Calculated properties

Q: What does PET-OMat-S (machine-learned potential) give for CoAlNi2 [R3m]?
A: The average volume per atom is 12 Å^3/atom.

Q: What does PBE give for a sheet of CrBi2S2Te2 (+4.5% biaxial strain in its plane) (remark: doubtful)?
A: The work function Φ is 4.3 eV.

Q: What does PBEsol give for ordered Ga0.5Al0.5 [Cm]?
A: The average volume per atom is 17 Å^3/atom.

Task: estimate the PBEsol result for M'-type YTaO4 (ε_biax = +1.2% in the (010) plane).
Answer: calculated smallest direct gap 4.354 eV
Experimentally, unstrained YTaO4 (C2/c) has an optical gap of 5.0 eV (single crystal, absorption edge from Tauc plots of polarized transmittance).

Q: What does HSE06 give for natisite-type Li2TiGeO5 (pressure: 15 GPa)?
A: The calculated E_g is 5.6 eV.

Q: What does LDA give for Nb4CN3 [Pm] (ε_biax = -1.5% in the (100) plane)?
A: The density of electronic states g(E) within roughly 0.2 eV on either side of the Fermi level is 0.454 states/eV per atom.

Task: estimate the LDA result for alpha-CsPbI3 [Pm-3m].
Answer: lowest q = 0 optical phonon frequency ν_opt (minus sign if imaginary) -28.41 cm⁻¹

Task: estimate the PET-OMat-S (machine-learned potential) result for BaMg2Bi2 [P-3m1] (uniaxially strained by -1.2% along [0001]).
Answer: average volume per atom 35 Å^3/atom
In experiments on unstrained BaMg2Bi2 (P-3m1), the volume is 33.63 Å³/atom (diffraction).

Q: What does PBEsol give for ordered In0.125Ga0.625Sc0.25N [P-42m]?
A: The incompressibility is 167 GPa.

Q: What does rev-vdW-DF2 give for GeSi3C3Sn [P3m1]?
A: The average volume per atom is 14 Å^3/atom.

Q: What does SevenNet-l3i5 (machine-learned potential) give for VFe2Al [Fm-3m] (+2% biaxial strain in (110), no Poisson relaxation) (remark: without LO-TO splitting)?
A: The highest-frequency Γ mode without LO–TO splitting is 334 cm⁻¹.

Q: What does PBEsol give for SrPbTi2O6 [P4/mmm] (ε_biax = +2.25% in the (001) plane) (remark: without LO-TO splitting)?
A: The highest-frequency Γ mode without LO–TO splitting is 755 cm⁻¹.

Task: estimate the PBE result for PbSiC2 [P3m1] (-1.5% biaxial strain in (10-10), no Poisson relaxation) (remark: without LO-TO splitting).
Answer: highest-frequency Γ mode without LO–TO splitting 812 cm⁻¹

Task: estimate the LDA result for LuBiAl2O6 [P4/mmm] (remark: doubtful).
Answer: harmonic mean of the directional hole effective masses 1.020 m_0

Q: What does PBEsol give for Ge2SiN4 [Cc] (remark: doubtful)?
A: The harmonic mean of the directional hole effective masses is 1.292 m_0.

Q: What does PBEsol give for SiPt [I-4m2] (cell parameters taken from SiSn)?
A: The density of electronic states g(E) within roughly 0.2 eV on either side of the Fermi level is 0.629 states/eV per atom and the Fermi-surface average of v_F is 6.209 10⁵ m/s.

Task: estimate the r²SCAN result for ordered WSe0.5Te1.5 [P3m1] (remark: doubtful: it includes the strain energy of another functional's geometry).
Answer: ΔH_f -0.2 eV/atom

Task: estimate the PBE+D3 result for CaFCl [P63/mmc] (-0.75% uniaxial strain along [1-100]).
Answer: average electron effective mass 0.56 m_0

Task: estimate the HSE06 result for GeSb2S2Te2 [R3m] (ε_biax = +1% in the (0001) plane).
Answer: calculated smallest direct gap 0.922 eV

Task: estimate the LDA result for ZrNb3Si2C6 [P3m1] (remark: doubtful: it includes the strain energy of another functional's geometry).
Answer: ΔH_f 0.0 eV/atom

Q: What does r²SCAN give for H2TiTeO6 [R-3]?
A: The calculated E_g is 2.4 eV.

Task: estimate the PBEsol result for CoRuSi2 [P4mm] (pressure: 12 GPa).
Answer: density of electronic states g(E) within roughly 0.2 eV on either side of the Fermi level 0.572 states/eV per atom and Fermi-surface average of v_F 2.847 10⁵ m/s

Q: What does PBE give for ordered Zr0.5Ti0.5O2 [I-4m2] (ε_biax = -0.8% in the (001) plane)?
A: The calculated smallest direct gap is 2.531 eV.
When unstrained Zr0.5Ti0.5O2 (alloy, Pbcn) is measured, the band gap is 3.65 eV (diffuse reflectance at room temperature).

Q: What does SevenNet-l3i5 (machine-learned potential) give for ordered LiTa0.5Nb0.5O3 [R-3] (ε_biax = +0.8% in the (0001) plane)?
A: The strain energy E_s is 0.983 meV atom⁻¹ and the average in-plane normal stress (+ tensile, − compressive) is 1.772 GPa.